Simulation summary

WSeTe in P3m1, trigonal, under an applied pressure of 2 GPa
functional: PBE+D3(BJ)
volume: 21 Å³/atom

ordered Ba0.5Ca0.5CrO3 in P4/mmm, tetragonal
functional: PBE+U
remark: not the ground state
net magnetic moment: 0.4 μB/atom

Cd3S2Se in P3m1, trigonal
functional: PET-MAD-S 1.6 (machine-learned potential)
volume: 26 Å³/atom

Ca3TiCP2 in P-6m2, hexagonal
functional: PBE
net magnetic moment: 0.0 μB/atom

LiAu in P2/m, monoclinic
functional: PBEsol
density of states within about 0.2 eV of the Fermi level: 0.250 states/eV per atom

PtSiC in F-43m, cubic
functional: PBEsol
computed band gap: 0.0 eV

AlSb in I-4m2, tetragonal
functional: PET-OMAD-S (machine-learned potential)
volume: 23 Å³/atom
experiment: AlSb (F-43m): volume 28.86 Å³/atom (diffraction)

antifluorite Mg2Sn in Fm-3m, cubic
functional: r2SCAN+SOC
remark: doubtful
longitudinal speed of sound in a polycrystal: 4.968 km/s
transverse speed of sound in a polycrystal: 2.986 km/s
elastic Debye temperature: 332.7 K
experiment: Debye temperature 340 K (from elastic constants, from measured elastic constants)

PtNi3GeSi3 in Pm
functional: PBEsol
volume: 13 Å³/atom

BiInSe2Te, 2D slab, in-plane ε_xx = ε_yy = -0.5%
functional: PBEsol
remark: doubtful
electron affinity: 4.8 eV

CuO in P4_2/mmc, tetragonal
functional: r²SCAN
density of states within about 0.2 eV of the Fermi level: 0.538 states/eV per atom
mean Fermi velocity: 3.071 10⁵ m/s

B2 TiZn in Pm-3m, cubic
functional: HSE06
computed band gap: 0.0 eV

Ti2HfCN2 in P3m1, trigonal, (0001) plane strained biaxially by +2%, remaining dimensions unchanged
functional: PBE
mean distance to the nearest neighbour: 2.203 Å
shortest distance from C to its first shell of neighbours: 2.208 Å
longest distance from C to its first shell of neighbours: 2.262 Å

orthorhombic RuTe2, [100] axis strained uniaxially by +2.4%
functional: PBE
lattice constant a: 5.494 Å
lattice constant b: 6.463 Å
lattice constant c: 4.043 Å
density: 8.242 g/cm³
mean distance to the nearest neighbour: 2.666 Å
shortest distance from Te to its first shell of neighbours: 2.666 Å
experiment: RuTe2 (Pnnm): a = 5.292, b = 6.404, c = 4.012 Å (diffraction, on the paper's own axes); unstrained RuTe2 (pyrite, Pa-3): density 9.066 g/cm³

KCdF3 in Pm-3m, cubic, at the lattice parameters of KZnF3
functional: PBEsol+D3(BJ)
computed smallest direct gap: 6.533 eV

Cu2AuAl in F-43m, cubic, at the lattice parameters of Cu2AuSn
functional: PBEsol
computed band gap: 0.0 eV